Relaxed structures from a DFT study of Pb on Mo's site in MoS2 (R3m)

They can include metastable forms and reference structures, such as a clean host or a free molecule. Learned potentials proposed many of the starting structures, and made any amorphous part.

A periodic cell (Mo31PbS64, charge -2), relaxed in r2SCAN+rVV10:
96
Lattice="-12.7017 0 0 -6.3508 -11 0 -6.3508 -3.6667 12.3898" pbc="T T T"
Pb -6.349 -10.985 0.014
Mo -14.291 -8.25 0.005
Mo -11.116 -8.248 0.005
Mo -7.979 -8.122 0.004
Mo -4.727 -8.124 0.004
Mo -12.702 -5.502 0.005
Mo -9.5 -5.482 0.002
Mo -6.35 -5.474 0.002
Mo -3.199 -5.486 0.002
Mo -11.025 -2.844 0.004
Mo -7.917 -2.759 0.001
Mo -4.785 -2.76 0.002
Mo -1.676 -2.842 0.005
Mo -9.405 -0.03 0.004
Mo -6.352 -0.024 0.002
Mo -3.298 -0.028 0.005
S -15.884 -9.17 1.535
S -9.525 -9.169 1.535
S -12.703 -3.663 1.535
S -12.704 -9.167 1.555
S -6.356 -8.935 1.602
S -14.292 -6.416 1.555
S -11.111 -6.414 1.556
S -7.945 -6.352 1.581
S -4.753 -6.356 1.58
S -9.475 -3.701 1.581
S -6.35 -3.664 1.566
S -3.223 -3.703 1.579
S -10.927 -1.035 1.596
S -1.774 -1.028 1.598
S -7.884 -0.936 1.58
S -4.819 -0.935 1.579
S -19.053 -10.999 4.631
S -15.876 -11.001 4.636
S -12.701 -11 4.636
S -9.527 -11.001 4.636
S -17.465 -8.247 4.636
S -14.291 -8.25 4.631
S -11.112 -8.25 4.631
S -7.939 -8.247 4.637
S -15.877 -5.499 4.636
S -12.702 -5.497 4.632
S -9.526 -5.499 4.637
S -6.351 -5.498 4.641
S -11.112 -2.75 4.637
S -14.291 -2.75 4.636
S -7.938 -2.749 4.641
S -4.763 -2.749 4.641
Mo -12.702 -12.832 6.195
Mo -17.465 -10.082 6.189
Mo -14.29 -10.082 6.189
Mo -11.114 -10.081 6.189
Mo -7.939 -10.082 6.189
Mo -15.877 -7.332 6.19
Mo -12.702 -7.333 6.184
Mo -9.528 -7.332 6.191
Mo -6.352 -7.332 6.192
Mo -14.29 -4.583 6.19
Mo -11.115 -4.583 6.191
Mo -7.94 -4.582 6.196
Mo -4.762 -4.583 6.195
Mo -12.702 -1.832 6.189
Mo -9.527 -1.832 6.193
Mo -3.176 -1.832 6.193
S -19.053 -10.999 7.744
S -15.877 -10.998 7.748
S -12.702 -10.995 7.746
S -9.527 -10.998 7.748
S -17.464 -8.25 7.747
S -14.288 -8.248 7.742
S -11.117 -8.248 7.743
S -7.94 -8.25 7.748
S -15.874 -5.501 7.747
S -12.702 -5.502 7.743
S -9.529 -5.501 7.748
S -14.289 -2.75 7.748
S -11.116 -2.75 7.749
S -6.351 -5.5 7.752
S -7.939 -2.749 7.753
S -4.763 -2.749 7.753
S -19.054 -12.831 10.844
S -12.707 -12.611 10.803
S -20.64 -10.084 10.844
S -17.463 -10.082 10.843
S -14.296 -10.022 10.815
S -11.104 -10.025 10.816
S -15.827 -7.366 10.814
S -9.571 -7.368 10.817
S -12.701 -7.331 10.828
S -17.285 -4.697 10.807
S -8.117 -4.689 10.809
S -14.237 -4.602 10.815
S -11.166 -4.601 10.817
S -22.232 -12.836 10.864
S -15.877 -12.835 10.864
S -19.054 -7.333 10.865

A periodic cell (Mo31PbS64, charge -3, atomic moments summing to 0.8 μB), relaxed in r2SCAN+rVV10:
96
Lattice="-12.7017 0 0 -6.3508 -11 0 -6.3508 -3.6667 12.3898" pbc="T T T"
Pb -19.053 -10.997 0.035
Mo -14.288 -8.249 0.007
Mo -11.116 -8.249 0.007
Mo -7.974 -8.127 0.01
Mo -4.729 -8.127 0.009
Mo -12.702 -5.502 0.007
Mo -9.502 -5.485 0.004
Mo -6.35 -5.472 0.004
Mo -3.2 -5.486 0.004
Mo -11.026 -2.841 0.009
Mo -7.914 -2.763 0.003
Mo -4.786 -2.763 0.003
Mo -1.676 -2.841 0.009
Mo -9.404 -0.031 0.009
Mo -6.351 -0.028 0.004
Mo -3.298 -0.03 0.009
S -15.884 -9.17 1.537
S -9.521 -9.17 1.538
S -12.702 -3.66 1.538
S -12.703 -9.17 1.557
S -6.352 -8.913 1.63
S -14.293 -6.415 1.557
S -11.112 -6.415 1.557
S -7.945 -6.353 1.581
S -4.757 -6.354 1.582
S -9.475 -3.702 1.581
S -6.35 -3.666 1.572
S -3.226 -3.703 1.581
S -10.897 -1.042 1.629
S -1.805 -1.042 1.63
S -7.882 -0.942 1.581
S -4.82 -0.941 1.581
S -19.052 -11 4.627
S -15.876 -11 4.637
S -12.702 -11.001 4.636
S -9.528 -11 4.637
S -14.292 -8.251 4.631
S -11.113 -8.251 4.632
S -17.465 -8.248 4.637
S -7.939 -8.248 4.637
S -15.878 -5.499 4.637
S -12.702 -5.498 4.632
S -9.526 -5.499 4.637
S -6.351 -5.499 4.641
S -14.291 -2.751 4.637
S -11.113 -2.752 4.637
S -7.939 -2.75 4.641
S -4.764 -2.75 4.641
Mo -17.467 -10.084 6.188
Mo -14.287 -10.082 6.188
Mo -11.116 -10.082 6.188
Mo -7.936 -10.084 6.187
Mo -15.876 -7.332 6.189
Mo -12.702 -7.334 6.183
Mo -9.527 -7.332 6.188
Mo -6.352 -7.333 6.191
Mo -14.29 -4.584 6.189
Mo -11.114 -4.585 6.189
Mo -7.94 -4.584 6.194
Mo -4.762 -4.584 6.195
Mo -12.701 -1.831 6.188
Mo -9.527 -1.833 6.191
Mo -6.351 -1.832 6.194
Mo -3.175 -1.833 6.191
S -19.053 -11 7.743
S -15.877 -10.998 7.744
S -12.702 -10.996 7.743
S -9.526 -10.998 7.744
S -17.464 -8.25 7.744
S -7.94 -8.251 7.744
S -14.287 -8.248 7.74
S -11.117 -8.249 7.74
S -15.874 -5.502 7.743
S -12.702 -5.503 7.74
S -9.53 -5.502 7.744
S -6.351 -5.5 7.75
S -14.288 -2.75 7.744
S -11.116 -2.751 7.744
S -7.939 -2.749 7.749
S -4.763 -2.75 7.75
S -19.053 -12.834 10.845
S -12.702 -12.6 10.796
S -20.642 -10.083 10.845
S -17.464 -10.082 10.845
S -14.295 -10.026 10.82
S -11.108 -10.027 10.819
S -15.831 -7.365 10.819
S -9.572 -7.366 10.819
S -12.701 -7.333 10.824
S -17.266 -4.699 10.796
S -8.138 -4.699 10.795
S -14.238 -4.606 10.819
S -11.165 -4.606 10.819
S -22.235 -12.837 10.87
S -15.871 -12.837 10.87
S -19.053 -7.326 10.87

A periodic cell (Mo31PbS64, charge -1, atomic moments summing to 0.9 μB), relaxed in r2SCAN+rVV10:
96
Lattice="-12.7017 0 0 -6.3508 -11 0 -6.3508 -3.6667 12.3898" pbc="T T T"
Pb -19.03 -10.971 0.03
Mo -14.3 -8.251 0.004
Mo -11.123 -8.246 0.004
Mo -7.993 -8.123 0.006
Mo -4.753 -8.11 0.004
Mo -12.707 -5.504 0.004
Mo -9.501 -5.482 0.001
Mo -6.349 -5.468 0.001
Mo -3.194 -5.485 0.002
Mo -11.033 -2.856 0.005
Mo -7.915 -2.757 0.001
Mo -4.772 -2.751 0.002
Mo -1.653 -2.836 0.006
Mo -9.406 -0.054 0.003
Mo -6.351 -0.015 0.002
Mo -3.282 -0.007 0.006
S -15.907 -9.18 1.533
S -9.536 -9.158 1.542
S -12.701 -3.674 1.542
S -12.713 -9.164 1.555
S -6.371 -8.903 1.618
S -14.296 -6.421 1.555
S -11.115 -6.413 1.554
S -7.949 -6.346 1.58
S -4.756 -6.345 1.581
S -9.473 -3.705 1.579
S -6.343 -3.657 1.565
S -3.212 -3.694 1.577
S -10.91 -1.061 1.612
S -1.748 -1.013 1.601
S -7.879 -0.939 1.58
S -4.806 -0.927 1.577
S -19.052 -10.996 4.633
S -15.876 -10.997 4.637
S -12.702 -10.997 4.636
S -9.527 -10.997 4.637
S -17.464 -8.244 4.637
S -14.291 -8.247 4.633
S -11.113 -8.246 4.633
S -7.94 -8.244 4.638
S -15.878 -5.496 4.637
S -12.701 -5.495 4.633
S -9.527 -5.496 4.638
S -6.351 -5.496 4.64
S -14.291 -2.747 4.637
S -11.113 -2.748 4.638
S -7.939 -2.747 4.641
S -4.764 -2.747 4.64
Mo -19.053 -12.83 6.19
Mo -15.878 -12.83 6.193
Mo -12.702 -12.829 6.195
Mo -9.527 -12.83 6.193
Mo -17.464 -10.079 6.191
Mo -14.289 -10.079 6.19
Mo -11.114 -10.079 6.19
Mo -7.939 -10.08 6.19
Mo -15.877 -7.33 6.191
Mo -12.702 -7.33 6.186
Mo -9.527 -7.329 6.192
Mo -6.351 -7.33 6.193
Mo -14.289 -4.58 6.19
Mo -11.114 -4.58 6.192
Mo -7.939 -4.58 6.195
Mo -4.763 -4.58 6.195
S -19.053 -10.996 7.745
S -15.877 -10.995 7.748
S -12.702 -10.993 7.745
S -9.527 -10.996 7.747
S -17.464 -8.246 7.748
S -14.288 -8.245 7.743
S -11.116 -8.246 7.743
S -7.94 -8.247 7.748
S -15.874 -5.498 7.745
S -12.702 -5.499 7.743
S -9.528 -5.497 7.748
S -14.289 -2.747 7.748
S -11.116 -2.746 7.749
S -6.351 -5.498 7.751
S -7.94 -2.746 7.752
S -4.764 -2.747 7.752
S -19.063 -12.829 10.843
S -12.722 -12.589 10.797
S -20.646 -10.088 10.842
S -17.467 -10.08 10.843
S -14.299 -10.018 10.816
S -11.108 -10.015 10.814
S -15.827 -7.369 10.815
S -9.559 -7.357 10.819
S -12.693 -7.323 10.828
S -17.277 -4.717 10.802
S -8.083 -4.67 10.817
S -14.232 -4.605 10.814
S -11.152 -4.592 10.82
S -22.257 -12.846 10.864
S -15.886 -12.825 10.859
S -19.053 -7.339 10.859

A periodic cell (Mo15PbS32, net moment 2 μB), relaxed in HSE06 with forces of up to 0.10 eV/Å left:
48
Lattice="6.3508 -3.6667 -6.1949 0 7.3333 -6.1949 6.3508 3.6667 6.1949" pbc="T T T"
S 6.353 -1.539 -7.777
S 4.759 1.003 -7.761
S 7.949 1.003 -7.761
S 3.223 3.631 -7.76
S 9.485 3.631 -7.761
S 1.751 6.279 -7.757
S 10.959 6.281 -7.757
S 4.815 6.403 -7.759
S 7.894 6.403 -7.759
S 6.354 3.686 -7.747
Pb 6.355 -3.629 -6.178
Mo 4.737 -0.758 -6.199
Mo 7.972 -0.759 -6.199
Mo 3.194 1.848 -6.199
Mo 9.515 1.848 -6.2
Mo 6.355 1.873 -6.202
Mo 4.78 4.582 -6.202
Mo 7.929 4.582 -6.202
Mo 3.295 7.281 -6.198
Mo 9.414 7.282 -6.198
S 6.355 3.686 -4.658
S 6.354 -1.523 -4.611
S 4.76 1.007 -4.638
S 7.949 1.007 -4.638
S 3.228 3.629 -4.638
S 9.481 3.629 -4.638
S 1.763 6.271 -4.629
S 10.946 6.271 -4.629
S 4.818 6.398 -4.638
S 7.891 6.398 -4.638
S 3.157 1.831 -1.515
S 6.354 1.837 -1.541
S 9.55 1.831 -1.515
S 4.764 4.569 -1.536
S 7.944 4.57 -1.536
S 6.354 7.298 -1.524
Mo 6.354 -0.001 -0.003
Mo 4.772 2.743 -0.001
Mo 7.937 2.744 -0.001
Mo 6.354 5.475 0
Mo 4.7 8.129 -0.004
Mo 8.009 8.129 -0.003
S 3.156 1.83 1.509
S 6.354 1.834 1.539
S 9.553 1.83 1.509
S 4.761 4.569 1.535
S 7.947 4.57 1.536
S 6.354 7.303 1.515

A periodic cell (Mo15PbS32, charge -1, net moment 1 μB), relaxed in HSE06 with forces of up to 0.21 eV/Å left:
48
Lattice="6.3508 -3.6667 -6.1949 0 7.3333 -6.1949 6.3508 3.6667 6.1949" pbc="T T T"
S 6.356 -1.547 -7.765
S 4.763 0.996 -7.761
S 7.946 0.995 -7.763
S 3.238 3.626 -7.765
S 9.467 3.625 -7.765
S 1.75 6.269 -7.752
S 10.952 6.263 -7.754
S 4.808 6.406 -7.755
S 7.896 6.403 -7.759
S 6.353 3.684 -7.747
Pb 6.354 -3.627 -6.18
Mo 4.737 -0.768 -6.198
Mo 7.985 -0.772 -6.198
Mo 3.206 1.849 -6.199
Mo 9.502 1.848 -6.2
Mo 6.355 1.869 -6.203
Mo 1.69 4.465 -6.199
Mo 11.016 4.461 -6.199
Mo 4.78 4.58 -6.202
Mo 7.927 4.58 -6.202
Mo 3.295 7.314 -6.197
Mo 6.356 7.317 -6.198
Mo 9.406 7.3 -6.198
S 6.353 3.684 -4.659
S 6.357 -1.535 -4.624
S 4.764 1.001 -4.637
S 7.945 0.999 -4.636
S 3.243 3.624 -4.634
S 9.463 3.622 -4.634
S 1.763 6.263 -4.634
S 10.938 6.256 -4.632
S 4.812 6.402 -4.642
S 7.893 6.399 -4.637
S 3.172 1.833 -1.521
S 6.355 1.835 -1.529
S 9.545 1.83 -1.517
S 4.762 4.581 -1.532
S 7.947 4.58 -1.531
S 6.353 7.321 -1.513
Mo 7.946 2.748 -0.001
Mo 4.766 2.75 0
Mo 6.355 5.486 0.001
S 3.17 1.832 1.515
S 6.356 1.832 1.527
S 9.547 1.829 1.511
S 4.759 4.581 1.532
S 7.95 4.579 1.532
S 6.353 7.328 1.504

A periodic cell (Mo15PbS32, charge -2), relaxed in HSE06 with forces of up to 0.13 eV/Å left:
48
Lattice="6.3508 -3.6667 -6.1949 0 7.3333 -6.1949 6.3508 3.6667 6.1949" pbc="T T T"
S 6.367 -1.581 -7.76
S 4.775 0.989 -7.761
S 7.956 0.99 -7.761
S 3.246 3.638 -7.759
S 9.484 3.638 -7.759
S 1.791 6.297 -7.75
S 10.939 6.295 -7.753
S 4.832 6.408 -7.752
S 7.9 6.409 -7.752
S 6.365 3.679 -7.747
Pb 6.362 -3.644 -6.192
Mo 4.728 -0.776 -6.197
Mo 8.003 -0.775 -6.196
Mo 3.222 1.857 -6.197
Mo 6.366 1.864 -6.201
Mo 9.509 1.857 -6.197
Mo 1.695 4.481 -6.196
Mo 11.036 4.48 -6.197
Mo 4.8 4.582 -6.2
Mo 7.932 4.582 -6.2
Mo 3.321 7.317 -6.194
Mo 6.366 7.319 -6.195
Mo 9.412 7.318 -6.195
S 6.366 3.679 -4.656
S 6.367 -1.574 -4.633
S 4.779 0.993 -4.634
S 7.953 0.994 -4.634
S 3.252 3.637 -4.635
S 9.479 3.637 -4.635
S 1.796 6.295 -4.638
S 10.934 6.292 -4.636
S 4.835 6.403 -4.639
S 7.898 6.404 -4.639
S 3.192 1.84 -1.511
S 6.365 1.842 -1.525
S 9.538 1.84 -1.512
S 4.773 4.592 -1.528
S 7.957 4.593 -1.528
S 6.365 7.335 -1.512
Mo 4.778 2.76 0.004
Mo 7.952 2.761 0.004
Mo 6.365 5.498 0.004
S 3.187 1.838 1.512
S 6.366 1.839 1.533
S 9.543 1.838 1.512
S 4.769 4.594 1.536
S 7.962 4.594 1.535
S 6.365 7.341 1.508

A periodic cell (Mo15PbS32, charge -3, net moment 1 μB), relaxed in HSE06 with forces of up to 0.15 eV/Å left:
48
Lattice="6.3508 -3.6667 -6.1949 0 7.3333 -6.1949 6.3508 3.6667 6.1949" pbc="T T T"
Pb 6.364 3.672 -12.362
S 6.367 -1.562 -7.792
S 4.78 0.985 -7.758
S 7.951 0.986 -7.757
S 3.243 3.645 -7.754
S 9.487 3.645 -7.754
S 6.365 3.68 -7.758
S 1.823 6.289 -7.789
S 10.906 6.286 -7.79
S 4.83 6.406 -7.75
S 7.901 6.406 -7.749
Mo 4.738 -0.783 -6.197
Mo 7.994 -0.783 -6.196
Mo 3.222 1.858 -6.201
Mo 6.366 1.873 -6.203
Mo 9.51 1.858 -6.201
Mo 1.691 4.493 -6.196
Mo 11.04 4.493 -6.195
Mo 4.806 4.578 -6.201
Mo 7.925 4.578 -6.201
Mo 3.316 7.314 -6.194
Mo 6.366 7.321 -6.198
Mo 9.415 7.314 -6.194
S 6.366 -1.532 -4.587
S 4.78 0.993 -4.641
S 7.951 0.994 -4.641
S 3.25 3.639 -4.642
S 9.481 3.639 -4.642
S 6.365 3.679 -4.649
S 1.848 6.274 -4.582
S 10.884 6.273 -4.582
S 4.837 6.402 -4.643
S 7.894 6.402 -4.642
S 3.183 1.835 -1.511
S 6.365 1.84 -1.528
S 9.547 1.835 -1.511
S 4.773 4.593 -1.531
S 7.958 4.593 -1.531
S 6.365 7.347 -1.511
Mo 4.777 2.76 0
Mo 7.954 2.76 0
Mo 6.366 5.5 0.001
S 3.179 1.835 1.506
S 6.366 1.839 1.529
S 9.552 1.835 1.506
S 4.769 4.594 1.531
S 7.962 4.594 1.531
S 6.366 7.35 1.505

A periodic cell (Mo15PbS32, charge +2, net moment 2 μB), relaxed in HSE06 with forces of up to 0.19 eV/Å left:
48
Lattice="6.3508 -3.6667 -6.1949 0 7.3333 -6.1949 6.3508 3.6667 6.1949" pbc="T T T"
S 6.347 -1.566 -7.77
S 4.75 0.99 -7.762
S 7.953 0.999 -7.761
S 3.224 3.621 -7.766
S 1.788 6.286 -7.768
S 10.952 6.309 -7.768
S 4.828 6.391 -7.773
S 7.896 6.408 -7.756
S 6.357 3.679 -7.743
Pb 6.362 -3.641 -6.158
Mo 4.714 -0.776 -6.2
Mo 7.958 -0.761 -6.203
Mo 3.18 1.835 -6.199
Mo 6.351 1.863 -6.201
Mo 1.69 4.471 -6.197
Mo 11.032 4.49 -6.197
Mo 4.777 4.579 -6.201
Mo 7.935 4.581 -6.202
Mo 3.334 7.273 -6.204
Mo 9.413 7.315 -6.199
S 6.358 3.681 -4.661
S 6.348 -1.542 -4.615
S 4.75 0.993 -4.635
S 7.955 1 -4.638
S 3.23 3.618 -4.631
S 9.49 3.628 -4.637
S 1.816 6.271 -4.61
S 10.926 6.294 -4.608
S 4.831 6.39 -4.627
S 7.891 6.406 -4.643
S 6.349 1.842 -1.553
S 3.145 7.298 -1.564
S 3.147 1.818 -1.523
S 9.527 1.839 -1.53
S 4.773 4.567 -1.542
S 7.929 4.576 -1.544
S 6.358 7.327 -1.522
Mo 6.34 0.006 -0.005
Mo 4.768 2.739 -0.005
Mo 7.924 2.75 -0.004
Mo 3.178 5.501 -0.005
Mo 6.348 5.484 -0.001
S 3.147 1.817 1.508
S 6.348 1.84 1.544
S 9.529 1.839 1.52
S 4.771 4.564 1.538
S 7.931 4.574 1.54
S 6.358 7.33 1.516

A periodic cell (Mo15PbS32, charge +4), relaxed in HSE06:
48
Lattice="6.3508 -3.6667 -6.1949 0 7.3333 -6.1949 6.3508 3.6667 6.1949" pbc="T T T"
S 6.354 -1.573 -7.777
S 4.747 0.99 -7.761
S 7.961 0.989 -7.76
S 3.214 3.622 -7.753
S 1.799 6.308 -7.77
S 10.91 6.308 -7.775
S 4.832 6.397 -7.769
S 7.873 6.397 -7.771
S 6.353 3.669 -7.744
Mo 4.731 -0.767 -6.2
Mo 7.978 -0.767 -6.199
Mo 6.355 1.854 -6.198
Mo 1.697 4.495 -6.197
Mo 11.013 4.495 -6.201
Mo 4.779 4.575 -6.199
Mo 7.93 4.575 -6.201
Mo 3.333 7.286 -6.202
Mo 9.376 7.287 -6.208
Pb 6.354 -3.636 -6.148
S 6.355 3.673 -4.657
S 6.354 -1.547 -4.604
S 4.744 0.992 -4.633
S 7.965 0.992 -4.633
S 3.22 3.618 -4.64
S 9.49 3.619 -4.642
S 1.833 6.29 -4.602
S 10.875 6.29 -4.606
S 4.838 6.399 -4.629
S 7.874 6.399 -4.632
S 6.353 1.846 -1.572
S 4.786 4.565 -1.552
S 7.921 4.566 -1.552
S 3.142 7.287 -1.56
S 3.16 1.832 -1.527
S 9.547 1.834 -1.531
S 6.355 7.347 -1.527
Mo 6.355 0.024 -0.005
Mo 4.79 2.739 -0.007
Mo 7.919 2.739 -0.008
Mo 3.191 5.489 -0.004
Mo 6.354 5.494 -0.006
Mo 9.517 5.489 -0.003
S 3.164 1.833 1.517
S 9.546 1.831 1.514
S 4.789 4.564 1.543
S 7.919 4.564 1.543
S 6.353 7.346 1.518
S 6.355 1.845 1.56

A periodic cell (Mo15PbS32, charge -4), relaxed in HSE06 with forces of up to 0.14 eV/Å left:
48
Lattice="6.3508 -3.6667 -6.1949 0 7.3333 -6.1949 6.3508 3.6667 6.1949" pbc="T T T"
Pb 6.355 3.644 -12.34
S 6.354 -1.552 -7.821
S 4.774 0.975 -7.757
S 7.933 0.975 -7.757
S 3.229 3.648 -7.751
S 6.354 3.674 -7.774
S 1.848 6.272 -7.832
S 10.861 6.272 -7.83
S 9.478 3.65 -7.75
S 4.817 6.397 -7.748
S 7.892 6.396 -7.747
Mo 4.735 -0.797 -6.198
Mo 7.974 -0.798 -6.198
Mo 3.211 1.853 -6.206
Mo 6.354 1.875 -6.207
Mo 9.497 1.853 -6.206
Mo 1.674 4.501 -6.196
Mo 11.035 4.501 -6.195
Mo 4.804 4.566 -6.203
Mo 7.906 4.566 -6.203
Mo 3.298 7.304 -6.194
Mo 6.355 7.317 -6.201
Mo 9.41 7.303 -6.194
S 3.238 3.637 -4.651
S 9.471 3.636 -4.65
S 4.773 0.986 -4.649
S 7.936 0.986 -4.65
S 6.354 3.672 -4.64
S 4.828 6.393 -4.649
S 7.88 6.393 -4.648
S 6.355 -1.502 -4.549
S 1.886 6.247 -4.528
S 10.826 6.249 -4.528
S 3.162 1.824 -1.512
S 6.354 1.832 -1.533
S 9.545 1.823 -1.512
S 4.759 4.589 -1.537
S 7.948 4.589 -1.537
S 6.353 7.354 -1.513
Mo 4.764 2.753 -0.006
Mo 7.945 2.754 -0.005
Mo 6.355 5.498 -0.006
S 3.161 1.826 1.498
S 6.354 1.834 1.524
S 9.548 1.826 1.498
S 4.757 4.59 1.524
S 7.951 4.59 1.524
S 6.355 7.352 1.501

A periodic cell (Mo15PbS32, charge +3, net moment 1 μB), relaxed in HSE06:
48
Lattice="6.3508 -3.6667 -6.1949 0 7.3333 -6.1949 6.3508 3.6667 6.1949" pbc="T T T"
Pb 6.352 3.716 -12.303
S 6.35 -1.554 -7.769
S 4.748 1.001 -7.766
S 7.956 1.001 -7.767
S 1.756 6.313 -7.758
S 10.948 6.315 -7.757
S 4.821 6.396 -7.77
S 7.883 6.396 -7.77
S 6.352 3.679 -7.748
Mo 7.971 -0.751 -6.204
Mo 4.734 -0.75 -6.202
Mo 6.353 1.864 -6.204
Mo 1.659 4.479 -6.198
Mo 11.046 4.479 -6.199
Mo 4.771 4.578 -6.207
Mo 7.934 4.579 -6.206
Mo 3.313 7.272 -6.208
Mo 9.391 7.272 -6.206
S 6.353 3.682 -4.665
S 6.352 -1.5 -4.595
S 4.745 1.008 -4.637
S 7.961 1.007 -4.639
S 3.212 3.622 -4.642
S 9.493 3.621 -4.642
S 1.806 6.281 -4.602
S 10.899 6.28 -4.601
S 4.826 6.394 -4.639
S 7.878 6.394 -4.638
S 6.352 1.841 -1.57
S 4.776 4.557 -1.551
S 3.151 7.294 -1.567
S 9.553 7.293 -1.567
S 3.145 1.826 -1.528
S 9.557 1.826 -1.526
S 7.928 4.557 -1.55
S 6.352 7.31 -1.532
Mo 6.352 0.018 -0.01
Mo 4.782 2.732 -0.01
Mo 7.923 2.733 -0.009
Mo 3.182 5.495 -0.01
Mo 6.352 5.476 -0.007
Mo 9.523 5.495 -0.009
S 3.149 1.826 1.508
S 9.556 1.825 1.509
S 4.775 4.555 1.534
S 7.929 4.556 1.536
S 6.352 7.307 1.521
S 6.352 1.839 1.552

A periodic cell (Mo15PbS32), relaxed in HSE06 with forces of up to 0.11 eV/Å left:
48
Lattice="6.3508 -3.6667 -6.1949 0 7.3333 -6.1949 6.3508 3.6667 6.1949" pbc="T T T"
S 6.354 -1.541 -7.754
S 4.761 0.999 -7.76
S 7.948 0.999 -7.76
S 3.246 3.62 -7.768
S 9.462 3.62 -7.768
S 1.762 6.253 -7.757
S 10.946 6.254 -7.756
S 4.809 6.404 -7.761
S 7.899 6.403 -7.761
S 6.354 3.688 -7.743
Pb 6.355 -3.64 -6.177
Mo 4.734 -0.771 -6.199
Mo 7.976 -0.771 -6.2
Mo 3.207 1.849 -6.198
Mo 9.503 1.849 -6.198
Mo 6.354 1.87 -6.201
Mo 1.709 4.462 -6.198
Mo 10.999 4.461 -6.198
Mo 4.775 4.584 -6.201
Mo 7.934 4.584 -6.201
Mo 3.307 7.319 -6.201
Mo 6.355 7.315 -6.199
Mo 9.401 7.318 -6.2
S 6.354 3.69 -4.66
S 6.355 -1.528 -4.636
S 4.762 1.001 -4.637
S 7.947 1.001 -4.637
S 3.251 3.618 -4.628
S 9.457 3.618 -4.628
S 1.781 6.248 -4.628
S 10.928 6.248 -4.629
S 4.812 6.402 -4.637
S 7.896 6.402 -4.636
S 3.169 1.824 -1.529
S 6.354 1.84 -1.526
S 9.54 1.824 -1.528
S 4.763 4.585 -1.53
S 7.945 4.585 -1.53
S 6.354 7.332 -1.508
Mo 4.756 2.751 -0.003
Mo 7.954 2.751 -0.002
Mo 6.354 5.491 0.002
S 3.168 1.823 1.518
S 6.355 1.837 1.52
S 9.542 1.822 1.518
S 4.76 4.582 1.531
S 7.949 4.582 1.531
S 6.354 7.339 1.503

A periodic cell (Mo15PbS32, charge +1, net moment 3 μB), relaxed in HSE06 with forces of up to 0.15 eV/Å left:
48
Lattice="6.3508 -3.6667 -6.1949 0 7.3333 -6.1949 6.3508 3.6667 6.1949" pbc="T T T"
S 6.336 -1.577 -7.789
S 4.758 0.993 -7.763
S 7.954 0.981 -7.764
S 3.234 3.627 -7.764
S 9.483 3.627 -7.766
S 1.781 6.277 -7.788
S 10.931 6.301 -7.783
S 6.36 3.675 -7.747
Mo 4.729 -0.783 -6.207
Mo 7.972 -0.79 -6.207
Mo 3.189 1.841 -6.203
Mo 6.357 1.859 -6.205
Mo 1.694 4.491 -6.205
Mo 11.015 4.49 -6.205
Mo 4.787 4.582 -6.205
Mo 7.929 4.585 -6.205
Mo 3.304 7.301 -6.206
Mo 9.398 7.306 -6.208
S 6.36 3.676 -4.664
S 6.336 -1.578 -4.628
S 4.758 0.992 -4.644
S 7.954 0.98 -4.643
S 3.237 3.626 -4.642
S 9.482 3.627 -4.639
S 1.786 6.276 -4.621
S 10.926 6.3 -4.628
S 4.818 6.403 -4.642
S 7.887 6.404 -4.641
S 4.817 -0.929 -1.571
S 7.886 -0.931 -1.572
S 6.35 1.84 -1.552
S 3.17 1.835 -1.532
S 9.525 1.836 -1.533
S 4.773 4.576 -1.547
S 7.935 4.581 -1.546
S 6.349 7.334 -1.523
Pb 0.017 0.02 -0.011
Mo 6.353 -0.001 -0.009
Mo 4.773 2.749 -0.008
Mo 7.926 2.753 -0.008
Mo 3.171 5.503 -0.008
Mo 6.354 5.485 -0.006
S 3.167 1.834 1.509
S 6.35 1.837 1.538
S 9.53 1.833 1.508
S 4.772 4.574 1.536
S 7.937 4.579 1.536
S 6.349 7.34 1.503

A periodic cell (Mo15PbS32, net moment 2 μB), relaxed in DD-RSH-CAM:
48
Lattice="6.3508 -3.6667 -6.1949 0 7.3333 -6.1949 6.3508 3.6667 6.1949" pbc="T T T"
S 6.353 -1.535 -7.78
S 4.758 1.003 -7.76
S 7.95 1.003 -7.76
S 3.223 3.631 -7.76
S 9.485 3.631 -7.76
S 1.754 6.277 -7.762
S 10.955 6.279 -7.762
S 4.815 6.403 -7.758
S 7.893 6.403 -7.758
S 6.354 3.685 -7.745
Pb 6.355 -3.63 -6.178
Mo 4.737 -0.759 -6.199
Mo 7.972 -0.759 -6.199
Mo 3.193 1.848 -6.199
Mo 9.516 1.848 -6.2
Mo 6.355 1.872 -6.202
Mo 4.779 4.581 -6.202
Mo 7.93 4.582 -6.202
Mo 3.294 7.281 -6.198
Mo 9.415 7.281 -6.198
S 6.355 3.686 -4.659
S 6.354 -1.519 -4.608
S 4.759 1.007 -4.638
S 7.95 1.007 -4.639
S 3.227 3.629 -4.638
S 9.482 3.629 -4.638
S 1.767 6.269 -4.624
S 10.943 6.269 -4.624
S 4.819 6.398 -4.638
S 7.891 6.398 -4.638
S 3.158 1.831 -1.515
S 6.354 1.837 -1.541
S 9.549 1.832 -1.515
S 4.765 4.569 -1.536
S 7.943 4.57 -1.536
S 6.354 7.298 -1.524
Mo 6.354 0.001 -0.003
Mo 4.772 2.743 -0.001
Mo 7.937 2.744 -0.001
Mo 6.354 5.475 0
Mo 4.701 8.129 -0.004
Mo 8.008 8.13 -0.003
S 3.156 1.831 1.509
S 6.354 1.835 1.539
S 9.552 1.831 1.508
S 4.762 4.569 1.535
S 7.947 4.57 1.536
S 6.354 7.303 1.515
